Calculated properties

Calculations on the strontium gallium phosphide SrGa2P2 (space group R-3m) with r2SCAN meta-GGA yield a lowest q = 0 optical phonon frequency ν_opt (minus sign if imaginary) of 87.55 cm-1. Calculations on Sn5SSe3Te (space group R3m) with SG4 yield a volume of 26 Å^3/atom. With MN15-L, we obtain for Heusler-type trimanganese silicide (under uniaxial strain of -3.6% in the [001] direction, other dimensions fixed) a mean density of states in a window of roughly ±0.2 eV centred on EF of 0.646 states/eV per atom, an average vF of 2.297 10⁵ m/s, a spin polarisation near the Fermi level of 43.98 % and a max. atomic spin moment ms of 2.847 Bohr magnetons. Measurements on unstrained Mn3Si (Fm-3m) find an ordered moment of 0.19 μB (single crystal, for Mn, single-crystal neutron diffraction). Calculations on C3SiTa4 (space group Pmm2) (with the lattice vectors of Mo4C3Si) with rev-vdW-DF2 yield a mean density of states in a window of roughly ±0.2 eV centred on EF of 0.638 states/eV per atom. With r2SCAN+D3(BJ), we obtain for BrS2Sb2ScSe2 (space group C2/m) (under uniaxial strain of +2% in the [010] direction, other dimensions fixed) a calculated E_gap of 1.5 eV. With HSE06+D3, we obtain for Rn (space group P6_3/mmc) (under 3 GPa pressure) a calculated E_gap of 5.7 eV. Calculations on intermetallic Pd3PtPb4 (space group Pm) with HSE06 hybrid DFT yield a calculated E_gap of 0.0 eV. With r2SCAN meta-GGA, we obtain for intermetallic SrAg5 (space group P6/mmm) a mean density of states in a window of roughly ±0.2 eV centred on EF of 0.395 states/eV per atom. With HSE06 hybrid DFT, we obtain for Ge3N2O3 (space group Cmcm) a volume of 11 Å^3/atom. With GGA-PBEsol, we obtain for NbFePt2 (space group P4/mmm) a magnetization M of 0.2 μB per atom. With r2SCAN+SOC, we obtain for CdHg3F8 (space group Pm) a volume of 13 Å^3/atom. With HSE06 hybrid DFT, we obtain for C54 Al2Ru ((001)-plane biaxial strain: -3%, cell clamped out of plane) a calculated E_gap of 0.5 eV. In the lab, unstrained Al2Ru (Fddd) shows a band gap of 0.3 eV (polycrystal, 95% dense, Arrhenius fit of resistivity above 500 K).